DFT results

ordered Ge<sub>0.25</sub>Si<sub>0.75</sub>(100) surface [Pmn2<sub>1</sub>, #31], slab thickness 3.9 Å, H-passivated | DFT-PBEsol | electron affinity χ: 2.99 eV
alpha-SnSe [Pnma, #62], two-dimensional crystal, 3L | DFT (LDA) | electron affinity χ: 3.90 eV [experiment: SnSe (orthorhombic (GeS-type, Pnma)): electron affinity = 4.03 eV ((100) face, photoemission plus optical absorption)]
rutile TiO2 [P42/mnm], (100) surface, 9.2 Å film | RPBE | electron affinity χ: 5.12 eV [experiment: TiO2 (rutile, P42/mnm): electron affinity = 3.9 eV (approximate)]
Sn3ZnO4 [I4mm], sheet, 2 layers | PBEsol+D3 (remark: doubtful) | electron affinity χ: 3.39 eV
PbFBr [P4/nmm], sheet, 2 layers | DFT (LDA) | electron affinity χ: 4.68 eV
ordered Sc<sub>0.5</sub>Al<sub>0.5</sub>N(11-20) surface [R3m, #160], film thickness 11.5 Å | rSCAN | electron affinity χ: 2.06 eV
TlAlPAs [P3m1], (11-20) surface, 4.1 Å film | PBE+D3 | electron affinity χ: 3.88 eV
SnS2 [I-42d], (110) surface, 5.7 Å film | RPBE+D3 | electron affinity χ: 3.86 eV [experiment: SnS2 (P-3m1): electron affinity = 4.24 eV]